DFT results

Task: estimate the HSE06 result for MgSr2Ge2O7 melilite.
Answer: calculated minimum direct band gap 5.60 eV, volumetric mass density 4.24 g/cm^3 and E_compound − E_competing phases -18 meV/atom

Q: What does r2SCAN give for 2H-aluminium phosphide?
A: The calculated minimum direct band gap is 2.91 eV.
As measured, AlP (phase not stated) has a smallest direct gap of 3.62 eV (77 K).

Task: estimate the HSE06 result for Ba5Nb4O15 (P-3m1).
Answer: calculated E_gap 4.13 eV
Measurements on it find a band gap of 3.59 eV (powder, UV-vis diffuse reflectance).

Task: estimate the r2SCAN result for Sr3SiO5 (tristrontium silicate) (No. 140).
Answer: volume per atom 14.2 Å3/atom
In the lab, Sr3SiO5 (P4/ncc) shows a volume of 14.32 Å³/atom (diffraction).

Q: What does r²SCAN+rVV10 give for In3AsSe2S (No. 31)?
A: The volumetric mass density is 5.09 g/cm^3, the E_compound − E_competing phases is 36 meV/atom and the cohesive energy is 3.35 eV atom⁻¹.

Q: What does r²SCAN, for the best-conducting or the mean polarisation give for CoV3 (No. 223) (remark: above a zero of ε1 at 0.30 eV that is too damped to count)?
A: The lowest plasmon energy for the electric field along the most conductive direction or averaged over directions is 11.14 eV.

Task: estimate the r2SCAN result for Sr3As4 (Fdd2).
Answer: high-frequency dielectric constant ε_∞ (r2SCAN) 9.56

Q: What does the Boltzmann equation for a metal (on r²SCAN's electron-phonon coupling, with PBEsol's spin-orbit correction) give for Sc4GeTe3 (No. 65)?
A: The conduction-electron mean free path at 300 K calculated with r2SCAN plus any correction for spin-orbit interaction is 6.4 nm, the ρ_ph(300 K) from r2SCAN with any SOC correction is 35.14 μΩ·cm, the electrical resistivity of a square nanowire 8 nm wide at 300 K (r2SCAN, with any SOC correction) is 52.7 μΩ·cm, the Drude relaxation time at 300 K (r2SCAN, with any spin-orbit correction) is 13.6 fs, the resistivity along the most resistive direction divided by that along the least resistive (r²SCAN, any spin-orbit correction included) is 1.24 and the minimum over directions of the phonon-limited resistivity ρ at 300 K (r2SCAN, with SOC correction if any) is 31.11 μΩ·cm.

Q: What does r2SCAN give for a Ga2Pd2Sr(100) slab (No. 129)?
A: The work function Φ is 3.67 eV.

Task: estimate the r²SCAN+rVV10 result for rooseveltite (bismuth(III) arsenate).
Answer: G-modulus 45 GPa and tensile modulus 118 GPa

Task: estimate the r2SCAN result for Zr10C9 (C2/c).
Answer: G-modulus 157 GPa and tensile modulus 377 GPa

Task: estimate the r²SCAN+U result for CaMgFe2Ti4O12 (Immm) (remark: the magnetic order is undecided).
Answer: net magnetic moment μ 0.40 μB/atom

Task: estimate the r2SCAN result for the (20-21) surface of Mo4GaAlC2 (P-6m2).
Answer: surface formation energy 1.96 J m⁻²

Q: What does r2SCAN give for a Mo4W3(114) slab (No. 139)?
A: The surface formation energy is 3.49 J m⁻².

Task: estimate the r²SCAN with independent particles and HSE06's gap, at long wavelengths result for Al3CuAs2Se2 (No. 115) (gap: HSE06, wavelength: 1550, thickness: 500).
Answer: static refractive index in the independent-particle approximation 2.66 and long-wavelength birefringence in the independent-particle approximation 0.039

Q: What does r²SCAN+rVV10 give for Ag2CdSiTe4 (I-4) (remark: without LO-TO splitting)?
A: The highest optical phonon frequency at Γ is 334 cm⁻¹.

Q: What does HSE06+D3 give for LiCaCl3 (Cmc21)?
A: The volume per atom is 23.9 Å3/atom.

Q: What does r²SCAN+rVV10 give for the (130) surface of InAs2Se6 (C2/c)?
A: The work function Φ is 5.42 eV.

Task: estimate the r²SCAN, from the Fermi surface result for Cu4YSi3 (No. 123).
Answer: average plasma frequency ω_p 6.05 eV

Q: What does Boltzmann equation in PET-OMat, on a structure that the potential relaxed and DFT didn't give for Mo2MgO4 (No. 227) (temperature: 300) (remark: without scattering by spins)?
A: The phononic thermal conductivity κ_ph parallel to the crystallographic b axis at 300 K from the BTE with a machine learning potential (MLP) is 42.86 W m⁻¹ K⁻¹ and the lattice contribution to the c-axis thermal conductivity at 300 K from Boltzmann transport theory with a machine learning potential (MLP) is 42.86 W m⁻¹ K⁻¹.

Task: estimate the r2SCAN result for Zr7Ba2O16 (No. 148).
Answer: G-modulus 86 GPa and tensile modulus 224 GPa

Task: estimate the HSE06 result for Ta3GdO9 (No. 11).
Answer: calculated E_gap 4.88 eV

Q: What does HSE06 give for Ni2SrF6 (No. 162) (temperature: 300)?
A: The proportion of heat-carrying phonon scattering due to 4-phonon interactions at 300 K (Peierls-Boltzmann equation, HSE06 hybrid functional) is 7.8 % and the cutoff MFP giving half of the total lattice thermal conductivity at 300 K by the BTE with the HSE06 hybrid functional is 25.4 nm.

Q: What does Boltzmann equation in r²SCAN give for orthorhombic Zn2BaAs2?
A: The ratio of coherence conductivity κ_c to total lattice thermal conductivity κ_L at 300 K (BTE with the r2SCAN functional) is 7.35 %, the κ_L,max/κ_L,min at 300 K (r2SCAN, BTE) is 1.70, the 300 K lattice thermal conductivity (LTC) in the lowest-κ direction from r2SCAN Boltzmann transport calculations is 1.73 W m⁻¹ K⁻¹, the average phonon broadening relative to mode frequency at 300 K from the BTE with the r2SCAN functional is 1.93 % and the mean phonon thermal conductivity at 300 K calculated with the r2SCAN functional is 2.2 W m⁻¹ K⁻¹.

Q: What does r2SCAN give for a Be3Ni4Si(01-15) slab (No. 166) (non-spin-polarized)?
A: The surface formation energy is 2.28 J m⁻².

Task: estimate the r2SCAN result for SrLaO4 (No. 8).
Answer: G-modulus 27 GPa and tensile modulus 71 GPa

Task: estimate the r²SCAN+D4, from the optical spectrum result for TiOF (titanium(III) oxyfluoride) (No. 123).
Answer: Drude plasma frequency 4.89 eV

Task: estimate the r2SCAN result for a MgCaS2(10-14) slab (No. 166).
Answer: surface formation energy 0.48 J m⁻²

Q: What does HSE06 give for SnSrGeO5 (No. 2)?
A: The calculated E_gap is 4.42 eV.

Task: estimate the r²SCAN+U result for CaV2O10P2 (No. 43).
Answer: bulk elastic modulus 124 GPa

Q: What does r2SCAN give for AlHg2AgTe4 (No. 82) (temperature: 300, grain: 20)?
A: The maximum directional lattice thermal conductivity at 300 K from the Boltzmann transport equation with r2SCAN is 0.73 W m⁻¹ K⁻¹, the lattice contribution to the thermal conductivity at 300 K (directional average, single isotope per element, r2SCAN + BTE) is 0.72 W m⁻¹ K⁻¹, the Γ_4ph/Γ_total of heat-carrying phonons at 300 K (r2SCAN, BTE) is 34.0 %, the Λ at κ_cum/κ_L = 0.5 (r2SCAN phonon BTE, 300 K) is 78.3 nm, the κ_ph,a (300 K, r2SCAN BTE) is 0.73 W m⁻¹ K⁻¹ and the lattice contribution to the thermal conductivity along b at 300 K (Boltzmann transport, r2SCAN meta-GGA) is 0.73 W m⁻¹ K⁻¹.

Task: estimate the r²SCAN+rVV10 result for Al2SrSb2O7 (No. 155).
Answer: G-modulus 28 GPa and tensile modulus 73 GPa